Computed values

At the TASK level, zirconium replacing silver in AgCu2PS4 (Pmn21, no. 31) (substitution level 1/4) shows a total magnetization of the cell of 0.995 Bohr magnetons and a largest on-site spin moment of 0.438 Bohr magnetons.
At the PBEsol level, Fe5Ga2Si (I4/mmm, no. 139) shows a density of states within about 0.4 eV of the Fermi energy of 0.831 states/eV per atom, a near-E_F spin polarization of 19.97 %, a Hill-averaged shear modulus G_H of 122.4 GPa, a Hill-averaged Young's modulus of 312.8 GPa, an elastic constant C11 of 415.1 GPa and an elastic constant C12 of 123.0 GPa.
At the r2SCAN+rVV10 level, MgAu2F8 (C2/m, no. 12) shows an E_form of -1.91 eV per atom.
According to r2SCAN, Sr3Mn2NiO9 (P-3m1, no. 164) has a magnetic moment per atom of 0.45 Bohr magnetons per atom.
According to r2SCAN, a neutral missing manganese atom in Rb2NaMnH6 (P-3m1, no. 164) (60-atom simulation cell, with respect to the elemental phases) has an E_f of 1.69 eV.
At the PBEsol level, Zr2NiAu3Al2 (P3m1, no. 156) shows a density of states within about 0.4 eV of the Fermi energy of 0.482 states/eV per atom.
According to PBEsol, Hf3Ru2Ni (P4/mmm, no. 123) has a volume of 16.2 Å³/atom.
At the PBEsol level, neutral antisite calcium on the palladium sublattice (site 2 of 2) in CaYPd6 (P-6m2, no. 187) (24-atom supercell) shows a density of states within about 0.4 eV of the Fermi energy of 0.400 states/eV per atom.
According to HSE06, RbCrF6 (R-3, no. 148) has a magnetic moment per atom of 0.12 Bohr magnetons per atom.
At the PBEsol level, the (110) surface of Ca5Ag (P4/mmm) (8.0 Å film) shows a theoretical band-gap energy of 0.00 eV.
According to PBEsol, Sr2CuNiGeSi (Pmm2) (remark: doubtful: it relaxed to a cell whose proportions differ from the given one's by over 8%) has a density of states within about 0.4 eV of the Fermi energy of 0.608 states/eV per atom and an enthalpy of mixing ΔH_mix from the P4mm end members Sr2Ni2GeSi and Sr2Cu2GeSi of 19.91 meV/atom.
At the r2SCAN+rVV10 level, CdGeAsP (I212121, no. 24) shows an optical transition energy (median) of 3.603 eV.
At the HSE06 level, arsenic replacing mercury in zinc-blende mercury(II) telluride (substitution level 1/16) shows a theoretical largest gap near E_F of 0.588 eV and a theoretical HOMO-LUMO gap of 0.000 eV. In the lab, undoped HgTe (F-43m) shows a band gap of 0.0 eV (300 K).
According to MACE-MPA-0 (machine-learned potential), ordered Zr0.5Ti1.5Mn (P4/mmm, no. 123) has an E_form of -0.17 eV per atom.
At the MACE-MPA-0 (machine-learned potential) level, SrZn2 (P63/mmc, no. 194) shows a volume of 22.8 Å³/atom. Experiment gives SrZn2 (Imma) a volume of 24.28 Å³/atom (diffraction).
According to optB86b-vdW, the (11-20) surface of NbCu2 (P6/mmm) (8.5 Å film) has a density of states within about 0.2 eV of the Fermi energy of 0.906 states/eV per atom.
At the PBEsol level, Pd4P (I41/a, no. 88) (remark: without LO-TO splitting) shows a highest phonon wavenumber at q = 0 (without LO–TO splitting) of 352 cm^-1.
According to rev-vdW-DF2, YTa7Se4 (Amm2) (middle pair) has a density of states within about 0.4 eV of the Fermi energy of 0.610 states/eV per atom.
At the PBEsol level, TaCu2Zn3(110) (P4/mmm, no. 123) (4.0 Å thin film) shows a WF of 4.40 eV.
According to MS-B86bl, a neutral missing oxygen atom (site 4 of 7) in Cd3Zn4O7 (Cm, no. 8) (28-atom supercell) has a theoretical largest gap near E_F of 1.067 eV and a theoretical HOMO-LUMO gap of 1.067 eV.
At the LDA level, the (10-10) surface of hcp Ba (P63/mmc) (3.8 Å film) shows a density of states within about 0.2 eV of the Fermi energy of 2.942 states/eV per atom.
At the r2SCAN+rVV10 level, a neutral missing oxygen atom (site 1 of 3) in Hf3VO8 (C2/m, no. 12) (36-atom simulation cell, with respect to the elemental phases) (remark: doubtful: it includes the strain energy of another functional's geometry) shows an E_f of 5.10 eV.
At the r2SCAN level, Hf2WSi2 (P4/mbm, no. 127) shows a volume of 16.5 Å³/atom.
According to MS-B86bl, FeCoPtNi(100) (I-4m2, no. 119) (5.5 Å thin film) has a WF of 4.65 eV.